DFT results

MoCaO₄ (space group P2/c)
functional: evGW0@PBEsol
calculated E_g^dir: 5.252 eV
measured: MoCaO4 (I41/a): band gap = 4.76 eV (single crystal, optical absorption edge)

Al₄CuSi (space group R3̄m)
functional: PBEsol
lowest zone-center optical phonon frequency (negative if imaginary): 100.6 cm^-1
basal-plane ρ_e-ph at room temperature: 10.59 uOhm cm
300 K lattice-scattering resistivity along c: 22.06 uOhm cm
λ: 0.477
mean free path of electrons at room temperature: 9.548 nm

AgCuSn (space group P-6m2)
functional: SevenNet-0 (machine-learned potential)
bulk modulus K: 71 GPa

GaZn₂Rh₄Ti (space group P4/mmm)
functional: r2SCAN+D3(BJ)
mean atomic volume: 13 Å³ per atom

TiMoWC₃ (space group P6̄)
functional: PBEsol
bulk modulus K: 321 GPa

MgSrSSe (space group R3m)
functional: TM
mean atomic volume: 23 Å³ per atom

BiLa₃S₃ (space group C2/m)
functional: SevenNet-l3i5+D3(BJ) (machine-learned potential)
remark: without LO-TO splitting
top zone-centre optical mode: 292 cm^-1

GaB₃N₃As (space group P3m1)
functional: PBEsol
density of electronic states g(E) within roughly 0.2 eV on either side of the Fermi level: 0.102 states/eV per atom
modulus of rigidity (Hill average): 113.4 GPa
polycrystalline Young's modulus (Hill): 289.5 GPa
elastic constant C11: 331.0 GPa
elastic constant C12: 168.3 GPa
elastic constant C13: 96.17 GPa

BeMg3SeTe3 (space group P3m1)
functional: HSE06
ρ_calc: 3.909 g/cm^3
nearest-neighbor distance averaged over all atoms: 2.585 Å
a: 4.308 Å
lattice parameter c: 14.37 Å
mean Be-site bond distance (CN = 4): 2.555 Å

K₃H₂Br (space group P3̄m1)
functional: LDA
remark: doubtful
direction-averaged hole mass m_h (harmonic mean): 2.198 m₀

InAgAu₂ (space group C2/m)
functional: SevenNet-0 (machine-learned potential)
lowest zone-center optical phonon frequency (negative if imaginary): 54.00 cm^-1

SnMnBaSb (space group Cmcm)
functional: PBEsol
density of electronic states g(E) within roughly 0.4 eV on either side of the Fermi level: 0.600 states/eV per atom
spin polarization P close to the Fermi level: -16.02 %
maximum atom-resolved spin moment: 3.005 μB